Calculated properties

- AlPS4 in P-1: r2SCAN+rVV10 mean Bader charge (Al) 2.35 e, mean Bader charge (P) 1.59 e, mean Bader charge (S) -0.98 e
- gadolinium gold oxide Gd₄Au₂O₉ in Pbcn, no. 60: DFT-r2SCAN volume 13.8 Å³ per atom [observed: volume = 14.50 Å³/atom (diffraction)]
- cobalt palladium germanide CoPdGe₂ in Pmc2₁, no. 26: DFT-r2SCAN volume 14.5 Å³ per atom
- Cs3Mg2PuCl9 in P-3m1: DFT-HSE06 calculated least direct gap 1.52 eV
- Cs3TlBr4 in P2/c: r2SCAN+rVV10 formation energy -1.73 eV per atom
- potassium cobalt bromide K₂CoBr₄ in P2₁/m, no. 11: r2SCAN+U+rVV10 shifted to the HSE06 gap refractive index at long wavelengths 1.71, electronic permittivity 2.92, refractive index at 589 nm 1.74, birefringence at long wavelengths 0.008, birefringence at 589 nm 0.007, Abbe number 31
- CaMg₃ intermetallic in Fm3̄m, no. 225: DFT-r2SCAN (remark: metallic, and in good metals electrons carry most of the heat) electronic thermal conductivity by Wiedemann Franz at 300 K 60 W/(m K), bulk over shear modulus 1.68, longitudinal sound speed 5.66 km/s, transverse sound speed 3.26 km/s, mean sound speed 3.62 km/s, Debye temperature 364 K, minimum lattice thermal conductivity 0.77 W/(m K)
- Cs2US3 in C2/m: DFT-HSE06 calculated least direct gap 2.58 eV